We ran rev-vdW-DF2 on CsMnBr3 (P63/mmc) and found that its spin moment of Mn is 4.33 μB. Experiment gives it an ordered moment of 3.3 μB (for Mn, extrapolated to 0 K, by neutron scattering). When chalcopyrite manganese germanium diarsenide is calculated with PBE+D3, the spin moment of Mn is 3.60 μB. When Be3Mn4Si3O12S (P-43n) is calculated with DFT (PBE), the spin moment of Mn is 3.94 μB. We ran DFT (PBE) on cubic IrMnSn (#216) and found that its spin moment of Mn is 3.52 μB.